Simulation summary

Calculations on a neutral vacant Si site (site 1 of 2) in C6Nb3Si2W (P3m1) (supercell of 36 atoms) with DFT (PBEsol) yield an electronic density of states near the Fermi level (within about 0.4 eV) of 0.456 states/eV per atom. With EAM (force field), we obtain for the Co-Pt-Ni compound Co2PtNi9 (P-3m1) a transverse elastic wave velocity in the polycrystal of 2.714 km/s and a Debye temperature from elastic constants of 406.1 K. With DFT (PBEsol), we obtain for Ga3AlN4 (gallium aluminum nitride) (Cm) an E_form of -0.85 eV per atom. With SG4, we obtain for the Zr-Al-Sn compound Zr5AlSn3 (P63/mcm) an electronic density of states near the Fermi level (within about 0.4 eV) of 0.648 states/eV per atom. Calculations on the (11-20) surface plane of MgZnS2 (magnesium zinc sulfide) (P3m1) (5.8 Å slab) with mBEEF (remark: doubtful: it includes the strain energy of another functional's geometry) yield a specific surface energy of 0.53 J/m2. Calculations on a neutral Ag vacancy (site 2 of 3) in MgSc4Ag5 (P4/mmm) (40-atom cell, from the pure elements) with SOGGA11 (remark: doubtful: it includes the strain energy of another functional's geometry) yield a defect formation energy of 0.80 eV. Calculations on the Ti-Sn compound Ti5Sn3 (P63/mcm) with HSEsol yield an electronic density of states near the Fermi level (within about 0.4 eV) of 0.495 states/eV per atom. With MS0, we obtain for AgBr6MnSnTl (R3) an atomic volume of 31.4 A^3/atom. With r2SCAN+D4, we obtain for an atomically thin sheet of SSb4Te5 (Cm) (2-layer-thick film) (remark: doubtful) an EA of 4.17 eV. Calculations on a substitutional Al impurity at the As site (site 2 of 3) in La2Co3CuAs4 (lanthanum cobalt copper arsenide) (P-4m2) (25% Al substitution) with PBEsol+SOC yield an electronic density of states near the Fermi level (within about 0.4 eV) of 0.769 states/eV per atom, a total magnetic moment per cell of 1.041 μB, a max. atomic spin moment m_s of 0.945 μB and a maximum absolute site-resolved orbital moment m_orb of 0.138 μB. Calculations on the Sc-Co-Cu compound Sc3CoCu2 (P4/mmm) with PET-OMat-S (machine-learned potential) yield a C44 of 50.02 GPa, a ν_VRH of 0.318, a polycrystalline longitudinal elastic wave velocity v_l of 5.280 km/s, a transverse elastic wave velocity in the polycrystal of 2.730 km/s and a Debye temperature from elastic constants of 357.3 K. With PBEsol+SOC, we obtain for UIrSi3 (uranium iridium silicide) (I4mm) (remark: doubtful) a total magnetic moment per atom of 0.31 μB/atom. In experiments on it, the saturation moment per atom is 0.132 μB (single crystal, in a saturating field, along c, 2 K, magnetisation). With DD-r2SCANH, we obtain for GeMg2N4Sn (Pc) a theoretical energy band gap of 3.62 eV. With MACE-MPA-0 (machine-learned potential), we obtain for Ni substituting for Pd in Sc2RhPd (P4/mmm) (1 in 8) an energy of substitution of 0.88 eV. With DFT (PBEsol), we obtain for a substitutional Co impurity at the Pt site (next to 8 Fe, 2 Ni and 2 Pt) in Fe-Pt-Ni compound Fe4Pt3Ni (C2/m) (16.7% Co substitution) a lattice parameter along the a axis of 8.186 Å, a lattice constant b of 3.700 Å, a unit cell dimension c of 7.382 Å, a ⟨d⟩ from the doped site to its 12 NNs of 2.561 Å and a per-atom volume change ΔV/V_0 of -2.481 %. Calculations on a neutral vacant Rh site (5-fold site) in LaRh2P2 (lanthanum rhodium phosphide) (I4/mmm) (supercell of 30 atoms) with BEEF-vdW yield an electronic density of states near the Fermi level (within about 0.4 eV) of 0.446 states/eV per atom.